First-principles data

We ran PBEsol on titanium tungsten nitride (TiWN2) (space group P-6m2, #187) (at 7.5 GPa) and found that its lattice constant a is 2.849 Å, its lattice constant c is 5.375 Å, its density is 11.42 g/cm³, its mean distance to the nearest neighbour is 2.117 Å and its mean distance from the Ti site to its 6 nearest neighbours is 2.138 Å.
We ran PBE on Pb3ZrHf2O9 (space group P-3m1) (remark: doubtful) and found that its hole mass (harmonic mean over directions) is 1.642 m_e.
We ran PBEsol on CsCl-type MgY (remark: without LO-TO splitting) and found that its highest zone-center phonon is 229 cm-1.
When intermetallic TiNb3Ru8Al4 (space group R-3m, #166) (+2.4% biaxial strain in the (0001) plane) is calculated with PBEsol, the volume is 14.6 Å³/atom.
We ran LDA on Ge2 I3 S2 Sb1 (space group Cmcm, #63) (at 0.5 GPa) (remark: doubtful) and found that its hole mass (harmonic mean over directions) is 1.368 m_e.
When ordered SnS0.5Se1.5 (space group P-3m1, #164) (-0.5% biaxial strain in the (0001) plane) is calculated with PBE+D3(BJ), the electron effective mass is 0.29 m_e.
We ran PBE on MgCoO2 (space group R-3m) and found that its density of states within about 0.2 eV of the Fermi level is 0.647 states/eV per atom, its mean Fermi velocity is 1.293 10⁵ m/s, its spin polarisation near the Fermi level is -100 % and its largest spin moment on one atom is 2.546 μB.
In the lab, unstrained ZrO2 (phase not stated) shows a band gap of 5.6 eV (nominal reported gap). When rutile-type ZrO2 (-2.25% biaxial strain in the (001) plane, other dimensions held) is calculated with HSE06@PBE, the computed band gap is 5.73 eV.
As measured, unstrained Ag2S (P21/c) has a volume of 18.90 Å³/atom (diffraction). When silver sulfide (Ag2S) (space group Cmcm, #63) (+1.2% biaxial strain in the (100) plane) is calculated with MACE-MPA-0 (machine-learned potential) (remark: doubtful: it relaxed to a cell whose proportions differ from the given one's by over 8%), the volume is 23.4 Å³/atom.
We ran PET-MAD-S 1.6 (machine-learned potential) on I1 La1 S4 Sc2 (space group P4/mmm, #123) and found that its shear modulus (Hill average) is 8.29 GPa, its Young's modulus (Hill average) is 23.58 GPa, its elastic constant C11 is 77.51 GPa, its elastic constant C12 is 57.24 GPa, its elastic constant C13 is 29.70 GPa and its elastic constant C33 is 72.15 GPa.
When Bi1 Li1 O6 Te1 (space group Imma, #74) is calculated with r²SCAN, the volume is 15.4 Å³/atom.
We ran SCAN on Au (space group Fm-3m) and found that its density of states within about 0.2 eV of the Fermi level is 0.274 states/eV per atom and its mean Fermi velocity is 13.90 10⁵ m/s.
When ordered Sn0.5Ge0.5Se (space group Pmc21, #26) (-2% uniaxial strain along [100]) is calculated with PBE, the computed smallest direct gap is 0.919 eV.
When C1 Ge3 Hf1 Si3 (space group Pmm2, #25) is calculated with PBEsol, the volume is 19.3 Å³/atom.
When ordered GaSe0.75S0.25 (space group P-6m2, #187) is calculated with PBE+D3(BJ), the density is 4.814 g/cm³, the mean distance to the nearest neighbour is 2.435 Å, the lattice constant a is 3.727 Å and the lattice constant c is 31.41 Å.
In the lab, LaNi5 (P6/mmm) shows a = 5.017, c = 3.977 Å (CaCu5 type, 298 K) and a density of 8.3 g/cm³ (CaCu5 type, X-ray density from lattice constants). When CaCu5-type LaNi5 (space group P6/mmm, #191) is calculated with PBEsol, the lattice constant a is 4.914 Å, the lattice constant c is 3.918 Å, the density is 8.761 g/cm³, the mean distance to the nearest neighbour is 2.489 Å, the shortest distance from Ni to its first shell of neighbours is 2.419 Å and the longest distance from Ni to its first shell of neighbours is 2.457 Å.
As measured, NbAs (I41md) has a highest zone-centre phonon of 275 cm⁻¹ (body-centred tetragonal, non-centrosymmetric (C4v), single crystal, 300 K, Raman spectroscopy). When niobium arsenide (NbAs) (space group I41md, #109) is calculated with PET-OMat-S (machine-learned potential) (remark: without LO-TO splitting), the highest zone-center phonon is 269 cm-1.
We ran PBEsol on simple cubic Bi (space group Pm-3m, #221) and found that its density of states within about 0.2 eV of the Fermi level is 0.550 states/eV per atom.
We ran SCAN on ordered PbSi0.5Ge1.5 (space group P3m1, #156) (+1% biaxial strain in the (0001) plane) and found that its density of states within about 0.2 eV of the Fermi level is 0.156 states/eV per atom.
When Ge7 Si1 Sn4 (space group P3m1, #156) (+1.6% biaxial strain in the (0001) plane, other dimensions held) is calculated with LDA, the mean distance to the nearest neighbour is 2.541 Å, the shortest distance from Sn to its first shell of neighbours is 2.596 Å and the longest distance from Sn to its first shell of neighbours is 2.725 Å.
In experiments on unstrained MnTe (P63/mmc), the volume is 26.62 Å³/atom (diffraction). When manganese telluride (MnTe) (space group Fm-3m, #225) (+1% biaxial strain in the (111) plane) is calculated with SevenNet-0 (machine-learned potential) (remark: not the ground state), the volume is 24.2 Å³/atom.
When ordered Hf0.5Zr0.5N (space group Pmma, #51) is calculated with PBEsol, the volume is 11.6 Å³/atom.
When Pd4GeSi3 (space group R3) is calculated with SevenNet-0 (machine-learned potential), the shear modulus (Hill average) is 12.43 GPa, the Young's modulus (Hill average) is 35.95 GPa, the elastic constant C11 is 123.3 GPa, the elastic constant C12 is 94.27 GPa, the elastic constant C13 is 104.5 GPa and the elastic constant C33 is 167.8 GPa.
When ordered Ta0.8Nb0.2C (space group R-3m, #166) (-1% uniaxial strain along [0001]) is calculated with AM05, the volume is 10.9 Å³/atom.
When Ag2GaAlO4 (space group P-6m2) is calculated with PBE, the lattice constant a is 2.976 Å, the lattice constant c is 24.89 Å, the density is 6.548 g/cm³, the mean distance to the nearest neighbour is 2.018 Å, the shortest distance from Ag to its first shell of neighbours is 2.118 Å and the longest distance from Ag to its first shell of neighbours is 2.124 Å.
We ran PBEsol on AlBN2 (space group P3m1) (+2% biaxial strain in the (0001) plane) and found that its lowest optical phonon at the zone centre (negative if imaginary) is 301.4 cm⁻¹ and its mean electronic relative permittivity is 4.953.
We ran r²SCAN on Hf2TiMoC4 (space group C2/m) (-1% uniaxial strain along [010]) and found that its volume is 11.2 Å³/atom.
When CdMg3Se2Te2 (space group Pm) is calculated with PET-OMAD-S (machine-learned potential), the lowest optical phonon at the zone centre (negative if imaginary) is 28.91 cm⁻¹.
When La4Mn3FeSi4 (space group Pmm2) (-3% biaxial strain in the (001) plane) is calculated with WC, the density of states within about 0.4 eV of the Fermi level is 0.798 states/eV per atom, the spin polarisation near the Fermi level is -33.01 % and the largest spin moment on one atom is 1.933 μB.
When Pb2SnO4 (space group P42/mbc) (at 2 GPa) is calculated with PBE, the change in volume is -3.778 %.
We ran PBEsol on TiTaC2 (space group R-3m) (+2% uniaxial strain along [0001]) and found that its density of states within about 0.2 eV of the Fermi level is 0.302 states/eV per atom, its mean Fermi velocity is 6.732 10⁵ m/s, its energy relative to the unstrained cell is 5.953 meV/atom and its uniaxial stress, positive in tension is 9.262 GPa.
When InGa2AsSb2 (space group I-4m2) is calculated with PBEsol, the computed band gap is 0.00 eV.